Simulation summary

When unstrained HfGeO4 (I41/a) is measured, a = 4.862, c = 10.497 Å. According to r2SCAN meta-GGA, scheelite HfGeO4 (-1.2% uniaxial strain along [100]) has a lattice constant c of 10.56 Å, a density of 8.481 g/cm³, a mean distance to the nearest neighbour of 1.826 Å, a shortest distance from Ge to its first shell of neighbours of 1.766 Å, a longest distance from Ge to its first shell of neighbours of 1.769 Å and a mean transverse strain of 0.379 %.
According to GGA-PBEsol, SrCuSb [#187] has a volume of 25.5 Å³/atom.
According to r2SCAN meta-GGA, B2 RhAl (+1% biaxial strain in the (111) plane) has a lowest optical phonon at the zone centre (negative if imaginary) of 273.2 cm⁻¹.
According to rev-vdW-DF2, TiMoSe3Te [#156] has a bulk modulus of 43 GPa.